Q: What does MACE-MPA-0 (machine-learned potential) give for Pb₅C₃Ge₂ (P3m1, trigonal) (at p = 3 GPa)?
A: The volume per atom is 22.3 A^3/atom.

In experiments on unstrained TiFeO3 (R-3), the volume is 10.53 Å³/atom (diffraction).
Q: What does PET-OMat-S (machine-learned potential) give for lithium niobate-type TiFeO₃ (+0.8% [0001] uniaxial strain)?
A: The volume per atom is 10.9 A^3/atom.

Q: What does DFT-PBEsol give for CoPdBiAs (Pmm2, orthorhombic)?
A: The volume per atom is 17.7 A^3/atom.

Task: estimate the DFT-PBE result for Co₂CrCGe (Cmcm, orthorhombic).
Answer: volume per atom 10.9 A^3/atom

Q: What does DFT (LDA) give for CuPt-ordered In2AsSb (R3m)?
A: The volume per atom is 30.1 A^3/atom.

Measurements on unstrained LaPd5 (P6/mmm) find a volume of 17.97 Å³/atom (diffraction).
Task: estimate the PET-MAD-S 1.6 (machine-learned potential) result for LaPd₅ (P6/mmm, hexagonal) (-3% (0001) biaxial strain).
Answer: volume per atom 17.8 A^3/atom

Task: estimate the DFT-PBEsol result for CsLaMoO₅ (P4/nmm, tetragonal) (at p = 3 GPa).
Answer: volume per atom 17.2 A^3/atom

Q: What does PET-OMat-S (machine-learned potential) give for YbZnS₂ (R3̄m, rhombohedral) (at p = 8 GPa) (remark: doubtful: it relaxed to a cell whose proportions differ from the given one's by over 8%)?
A: The volume per atom is 17.4 A^3/atom.

Task: estimate the DFT-PBEsol result for CoCuAl (F4̄3m, cubic).
Answer: volume per atom 13.6 A^3/atom

Q: What does PET-OMAD-S (machine-learned potential) give for HfTa₅C₆ (P3̄m1, trigonal)?
A: The volume per atom is 11.1 A^3/atom.

Q: What does DFT-PBEsol give for YLuRu₆C₄ (P6/mmm, hexagonal) (+1.5% (0001) biaxial strain)?
A: The volume per atom is 12.4 A^3/atom.

When unstrained CrSi2 (P6422) is measured, the volume is 12.02 Å³/atom (diffraction).
Q: What does DFT-r2SCAN give for chromium disilicide (CrSi₂) (P6₄22, hexagonal) (-1.2% [0001] uniaxial strain)?
A: The volume per atom is 11.5 A^3/atom.

Q: What does vdW-DF-cx give for KNaAl₂Te₄ (I422, tetragonal) (+3% [001] uniaxial strain)?
A: The volume per atom is 30.9 A^3/atom.

Experiment gives CeN (Fm-3m) a volume of 15.73 Å³/atom (diffraction).
Q: What does DFT-r2SCAN give for NaCl-type cerium(III) nitride?
A: The volume per atom is 16.0 A^3/atom.

Q: What does rev-vdW-DF2 give for germanous oxide (GeO) (Cmc2₁, orthorhombic)?
A: The volume per atom is 15.1 A^3/atom.

Q: What does DFT-PBEsol give for Ti₄VCN₄ (Immm, orthorhombic)?
A: The volume per atom is 9.2 A^3/atom.